First-principles data

* In<sub>2</sub>S<sub>3</sub> (P2<sub>1</sub>/m, no. 11): WC calculated VBM–CBM gap 1.17 eV [observed: In2S3 (beta, tetragonal, I41/amd): band gap = 2.0 eV (single crystal, optical absorption)]
* Sr<sub>2</sub>CuO<sub>2</sub>BrI (I4mm, no. 107): DFT (PBEsol) calculated VBM–CBM gap 0.00 eV
* Nb2AuC (Cmcm): r2SCAN+D3(BJ)+SOC calculated VBM–CBM gap 0.00 eV
* (001) ZrNbO<sub>4</sub> surface (C2/m, no. 12), 6.4 Å film: HISS (remark: doubtful: a missing or small moment may come from starting with too little spin, or none) calculated VBM–CBM gap 0.00 eV